formula & symmetry & theory & result & expt. \\
\hline
HfCu2P2 & P-3m1 & HSE06 hybrid DFT & net moment 0.00 μB/atom & - \\
Zr$_{2}$MoB$_{2}$ & P4/mbm, #127 & r2SCAN meta-GGA & density 7.25 g/cm³; energy above competing phases 70 meV/atom; cohesive energy 6.49 eV/atom; states at Fermi level 0.52 per eV per atom & - \\
YOs$_{2}$Ir$_{3}$ & P6/mmm, #191 & r2SCAN meta-GGA & largest atomic moment 0.99 μB; magnetisation 0.32 T; size of the spin polarisation at Fermi level 2 %; lead of parallel spins over the best other order 35 meV per magnetic atom & - \\
Li$_{2}$Cu$_{3}$GaSi$_{2}$ & Amm2, #38 & r2SCAN meta-GGA & volume 14.7 Å³/atom & - \\
ScOBr (scandium oxide bromide) & Pmmn, #59 & diffusion Monte Carlo on cohesion (with LDA's fixed nodes) & cohesive energy by diffusion Monte Carlo 5.62 eV per atom & - \\
Sr$_{3}$Lu$_{2}$O$_{6}$ & R$\bar{3}$c, #167 & r2SCAN meta-GGA & electronic permittivity by r2SCAN 3.77 & - \\
BeH(BH$_{4}$) & P2$_{1}$, #4 & DFT (PBE) & net moment 0.00 μB/atom & - \\
CuSe$_{2}$S$_{7}$ & C2, #5 & DFT (PBE) & volume 37.5 Å³/atom & - \\
LiInSe$_{2}$ (lithium selenoindate) & P$\bar{3}$m1, #164 & HSEsol & computed least direct gap 2.50 eV; density 5.54 g/cm³; energy above competing phases 59 meV/atom & LiInSe2 (Pna21): band gap = 2.85 eV; LiInSe2 (orthorhombic, Pna21): density = 4.47 g/cm³ \\
V$_{5}$Cr$_{2}$C$_{5}$ & C2/m, #12 & r2SCAN meta-GGA & largest atomic moment 2.01 μB; magnetisation 0.00 T; size of the spin polarisation at Fermi level 0.0 %; lead of parallel spins over the best other order -189 meV per magnetic atom & - \\
BaZrF6 & Cmme & r²SCAN+rVV10 & volume 14.6 Å³/atom & volume = 15.02 Å³/atom (293 K, diffraction) \\
Sn3Ge2Br8 & P-3m1 & r²SCAN+rVV10 & volume 32.6 Å³/atom & - \\
Li6Mo2I9Br3 & P-62m & r²SCAN+D4 & volume 30.0 Å³/atom & - \\
Lu$_{2}$O$_{2}$IBr & P2/m, #10 & HSEsol & net moment 0.00 μB/atom & - \\
KNiCrF$_{6}$ & Imma, #74 & r2SCAN meta-GGA & net moment 0.11 μB/atom & - \\
BaCu$_{2}$O$_{4}$ & Cmmm, #65 & r2SCAN meta-GGA & bulk modulus 69 GPa & - \\
NiCoSe2 & P-4m2 & r2SCAN meta-GGA & energy of formation -0.24 eV/atom & - \\
RbC$_{2}$O$_{4}$F & P4/mbm, #127 & r2SCAN meta-GGA & net moment 0.00 μB/atom & - \\
EuWON$_{2}$ & P4/mmm, #123 & r2SCAN meta-GGA & net moment 1.31 μB/atom & - \\
BaPbMnO$_{4}$ & I4mm, #107 & r2SCAN meta-GGA & density 7.78 g/cm³; energy above competing phases 130 meV/atom; cohesive energy 4.88 eV/atom & - \\
Cu$_{4}$Hf$_{3}$O$_{8}$ & R$\bar{3}$m, #166 & HSE06 hybrid DFT & computed band gap 3.23 eV & - \\
PaAuSi & I41md & r2SCAN meta-GGA & net moment 0.00 μB/atom & - \\
SrLuCuTe$_{3}$ & Cmcm, #63 & r²SCAN+rVV10 & shear modulus 18 GPa; Young's modulus 47 GPa & - \\
Mo(OH)3 & P-6 & r²SCAN+rVV10 & volume 10.3 Å³/atom & - \\
KNbWO$_{6}$ & Cm, #8 & r2SCAN meta-GGA & density 5.40 g/cm³; energy above competing phases 40 meV/atom; cohesive energy 6.15 eV/atom & - \\
Nb$_{4}$B$_{3}$C$_{2}$ & Cmcm, #63 & DFT (PBE) & density 7.39 g/cm³; energy above competing phases -14 meV/atom; cohesive energy 7.64 eV/atom; states at Fermi level 0.19 per eV per atom & - \\
ZnMnF$_{4}$ & P2$_{1}$/c, #14 & r²SCAN+U & density 4.41 g/cm³; energy above competing phases 3 meV/atom & - \\
MgCoNi$_{6}$H$_{2}$ & Fm$\bar{3}$m, #225 & r2SCAN meta-GGA & largest atomic moment 2.26 μB; magnetisation 0.57 T; size of the spin polarisation at Fermi level 80 %; lead of parallel spins over the best other order 138 meV per magnetic atom & - \\
Rh3Sn2Ge2 & I213 & r2SCAN meta-GGA & energy of formation -0.12 eV/atom & - \\
Gd$_{3}$MoO$_{6}$ & Ia$\bar{3}$, #206 & a learned potential, on a structure that the potential relaxed and DFT didn't & volume by a learned potential, on a structure that it relaxed and DFT didn't 14.54 Å³ per atom; formation energy by a learned potential, on a structure that it relaxed and DFT didn't -3.209 eV per atom; energy above rivals by a learned potential, on a structure that it relaxed and DFT didn't 161 meV per atom & - \\
Li$_{2}$MgSiS$_{4}$ & Pmn2$_{1}$, #31 & r²SCAN+rVV10 & net moment 0.00 μB/atom & - \\
LaTiTaO6 & P-31c & DFT (PBE) & density 6.21 g/cm³; energy above competing phases 7 meV/atom; cohesive energy 7.22 eV/atom & - \\